1. tetragonal W2Mn4GeSi (space group No. 123): PBEsol elastic stiffness coefficient c33 482.7 GPa, elastic stiffness coefficient c44 102.3 GPa, isotropic Poisson ratio (VRH) 0.313, aggregate compressional wave velocity VP 6.080 km s⁻¹, polycrystalline transverse sound velocity 3.171 km s⁻¹, Debye temperature from elastic constants 459.5 K
2. tetragonal ZnSc2CSn (space group No. 123): BEEF-vdW formation energy -0.44 eV per atom
3. trigonal CaZrSeO6 (space group No. 149), under biaxial strain of +1.6% in the (11-20) plane: r2SCAN energy relative to the unstrained structure 2.884 meV atom⁻¹, ⟨σ∥⟩ (tension positive) 2.490 GPa
4. 2H-silicon carbide: WC calculated band-gap energy 2.16 eV; vs measured: band gap 3.2 eV (2H)
5. tetragonal NbRh2Co (space group No. 123): PBEsol near-Fermi-level density of states (DOS, window half-width ≈ 0.2 eV) 0.700 states/eV per atom, average band velocity magnitude at EF 4.051 10⁵ m/s, VRH shear modulus G 154.3 GPa, isotropic Young's modulus in the Voigt–Reuss–Hill (VRH) scheme 389.7 GPa, elastic stiffness coefficient c11 422.2 GPa, elastic stiffness coefficient c12 193.8 GPa
6. cubic PrLi2In (space group No. 225): PBEsol formation energy -0.23 eV per atom
7. trigonal bismuth telluride (space group No. 164), under biaxial strain of -2% in the (0001) plane: HSE06+D3 strain component in the direction normal to (0001) 1.312 %
8. RbIBr2 (space group R-3m): r2SCAN electron band mass 0.90 m_0
9. Sc6O (space group P-31m), -1.2% biaxial strain in the (0001) plane: SevenNet-l3i5 (machine-learned potential) energy relative to the unstrained structure 3.542 meV atom⁻¹, ⟨σ∥⟩ (tension positive) -2.281 GPa
10. FeS (space group P63/mmc): HSEsol (remark: doubtful: a missing or small moment may come from starting with too little spin, or none) calculated band-gap energy 0.65 eV; vs measured: FeS (phase not stated): band gap 0.1 eV
11. A-type lanthana, sheared by +1.5% between the [1-100] and [0001] axes: PBEsol (remark: doubtful) electron band mass 1.35 m_0
12. γ-manganese selenide: TPSSh (remark: not the ground state) calculated band-gap energy 1.40 eV; vs measured: MnSe (P63mc): band gap 3.5 eV (nanostructure, optical gap)
13. orthorhombic TiAlRu (space group No. 51): r2SCAN Debye temperature from elastic constants 435.0 K
14. cubic ScAl3N4 (space group No. 215): r2SCAN isotropic Poisson ratio (VRH) 0.299, aggregate compressional wave velocity VP 9.665 km s⁻¹, polycrystalline transverse sound velocity 5.179 km s⁻¹, Debye temperature from elastic constants 765.3 K
15. CsCl-type strontium telluride (space group No. 221), P = 1 GPa: TPSS electron band mass 0.36 m_0
16. monoclinic Ag7Au (space group No. 12): EAM (force field) VRH shear modulus G 31.46 GPa, isotropic Young's modulus in the Voigt–Reuss–Hill (VRH) scheme 85.85 GPa, isotropic Poisson ratio (VRH) 0.364, aggregate compressional wave velocity VP 3.560 km s⁻¹, polycrystalline transverse sound velocity 1.645 km s⁻¹, Debye temperature from elastic constants 214.6 K
17. monoclinic HfTi2PdNi3P4 (space group No. 6): r2SCAN near-Fermi-level density of states (DOS, window half-width ≈ 0.4 eV) 0.338 states/eV per atom, VRH shear modulus G 84.70 GPa, isotropic Young's modulus in the Voigt–Reuss–Hill (VRH) scheme 217.7 GPa, isotropic Poisson ratio (VRH) 0.285, aggregate compressional wave velocity VP 6.232 km s⁻¹, polycrystalline transverse sound velocity 3.416 km s⁻¹
18. orthorhombic Ba3Ge4 (space group No. 71), P = 3 GPa: PET-OMAD-S (machine-learned potential) atomic volume 27.6 Å^3/atom; vs measured: Ba3Ge4 (Cmmm) at ambient pressure: volume 31.12 Å³/atom (diffraction)
19. CaZrSe3 (space group Pnma), on the lattice of SrZrSe3: r2SCAN electron band mass 0.62 m_0
20. monoclinic Ti2VSe6 (space group No. 12): optB88-vdW (remark: doubtful: it includes the strain energy of another functional's geometry) formation energy -1.06 eV per atom
21. hexagonal Mg6MnAs2 (space group No. 189), uniaxial [0001] strain of -0.75%: TM atomic volume 19.4 Å^3/atom
22. MnCoPdAu6 (space group Cm): r2SCAN atomic volume 16.4 Å^3/atom
23. tetragonal cesium tin bromide, under biaxial strain of +3% in the (001) plane: M06-2X calculated minimum vertical band gap 3.343 eV
24. Ta2TiSi2C5 (space group P3m1), P3m1 order with 10% unlike pairs: PET-OMAD-S (machine-learned potential) atomic volume 12.3 Å^3/atom